At the r2SCAN+rVV10 level, MnZn4O2N3 (P1, triclinic) shows an average volume per atom of 11.3 Å³/atom. According to r2SCAN meta-GGA, lanthanum cuprate (P6/mmm, hexagonal) has an average volume per atom of 16.2 Å³/atom. Experimentally, La2CuO4 (Cmce) has a volume of 13.63 Å³/atom (diffraction). According to r2SCAN meta-GGA, Re2WC (P-6m2, hexagonal) has an average volume per atom of 12.7 Å³/atom. At the DFT (PBE) level, Ni4EuB4 (P42/n, tetragonal) shows an average volume per atom of 10.8 Å³/atom. According to r2SCAN+rVV10, CsRb3AuI3 (Pm-3m) has an average volume per atom of 49.5 Å³/atom. According to r2SCAN+rVV10, TcSi (Pm-3m, cubic) has an average volume per atom of 12.7 Å³/atom. According to r2SCAN meta-GGA, SnPd2Er (Fm-3m, cubic) has an average volume per atom of 18.8 Å³/atom. Experiment gives SnPd2Er (Fm-3m) a volume of 18.73 Å³/atom (diffraction). According to r2SCAN+U, spinel CdFe2O4 (Fd-3m) has an average volume per atom of 11.9 Å³/atom.